Calculated properties

MACE-MPA-0 (machine-learned potential) predicts that BaSrZrRuO6 (Pmmm) has a compression modulus of 158 GPa.
PET-OMAD-S (machine-learned potential) gives NaAgHgTe2 (P-4m2) a compression modulus of 37 GPa.
Stillinger-Weber (force field) gives CdZn5Se6 (P3m1) a compression modulus of 63 GPa.
PET-MAD-S 1.6 (machine-learned potential) gives Al3As2Sb (Imm2) a compression modulus of 60 GPa.
PET-OMat-S (machine-learned potential) gives HfWB (P3m1) a compression modulus of 186 GPa.
PET-OMat-S (machine-learned potential) gives CoNi3 (R-3m) a compression modulus of 197 GPa.
Stillinger-Weber (force field) predicts that HgZn5S6 (P3m1) has a compression modulus of 78 GPa.
DFT-PBE predicts that GaSb (F-43m) (on the lattice of GaBi) has a compression modulus of 25 GPa. Measurements on unstrained GaSb (F-43m) find a bulk modulus of 57 GPa.
MACE-MPA-0 (machine-learned potential) predicts that Ba2OsAlS6 (Fm-3m) has a compression modulus of 73 GPa.
SevenNet-0 (machine-learned potential) predicts that Ta2NbN3 (P-6) has a compression modulus of 292 GPa.
EAM (force field) predicts that Fe2PtNi (Pmmm) has a compression modulus of 167 GPa.
PET-OMAD-S (machine-learned potential) predicts that TaVRe (Imma) has a compression modulus of 238 GPa.